Simulation summary

formula, space group, system, functional, remark, result, lab value
cubic La3Tl, "Pm-3m, no. 221", (001) in-plane biaxial strain of -2.4%, PBEsol, -, volume 30.0 Å³ per atom, unstrained La3Tl (Pm-3m): volume 32.39 Å³/atom (diffraction)
monoclinic SnGe2C3, "Cc, no. 9", P1-ordered, PBEsol, -, compression modulus 166 GPa, -
orthorhombic LiTaO3, "Cmcm, no. 63", -, SevenNet-l3i5+D3(BJ) (machine-learned potential), -, volume 14.2 Å³ per atom, "LiTaO3 (R3c): volume 10.57 Å³/atom (293 K, diffraction)"
GeSb2Te4, -, "sheet, +1.5% biaxial strain in its plane", PBEsol, doubtful, CBM depth below vacuum 4.98 eV, -
orthorhombic BaI2, Pnma, -, MACE-MPA-0+D3(BJ) (machine-learned potential), -, volume 41.6 Å³ per atom, volume 42.18 Å³/atom (diffraction)
trigonal GaY2BN4, "P3m1, no. 156", -, PET-OMAD-S (machine-learned potential), without LO-TO splitting, ω_max(Γ) 1146 cm⁻¹, -
orthorhombic LiPbAlBi2, "Pmmm, no. 47", "+3.6% (001) biaxial strain, out-of-plane dimension fixed", LDA, "doubtful: the k-mesh, or the interpolation on it, may be too coarse", DOS within ~0.2 eV of EF 0.570 states/eV per atom, -
Mo3SnSe8, Pmm2, on the lattice of Mo3SnS8, rev-vdW-DF2, -, average distance from each atom to its closest neighbor 2.534 Å; mean bond length between the Se site and its 3 nearest neighbours 2.563 Å, -
orthorhombic CsAgMnF6, "Imma, no. 74", -, PBE+U, -, net spin moment 0.42 μ_B/atom, -
Mo2Co3Ni3, Pmmm, on the lattice of Fe2Co3Ni3, PBEsol, -, average distance from each atom to its closest neighbor 2.455 Å; mean bond length between the Mo site and its 12 nearest neighbours 2.466 Å, -
trigonal TaVCN, "P3m1, no. 156", -, PBE, -, DOS within ~0.2 eV of EF 0.612 states/eV per atom; average band velocity magnitude at EF 3.251 10⁵ m/s, -
GaBiO4, P3121, -, PBE, -, volume 16.9 Å³ per atom, -
Ni3C, Pnma, +3.6% uniaxial strain along [001], rSCAN, -, DOS within ~0.4 eV of EF 0.665 states/eV per atom, -
orthorhombic CoRu, "Pmm2, no. 25", -, MACE-MPA-0 (machine-learned potential), -, volume 12.5 Å³ per atom, -
tetragonal Si2GeSn, "P-4m2, no. 115", -, HSE06, -, computed minimum vertical band gap 0.875 eV, -
FeZr2O5, Cmcm, -, PBE+U, -, heat of formation -3.29 eV/atom, -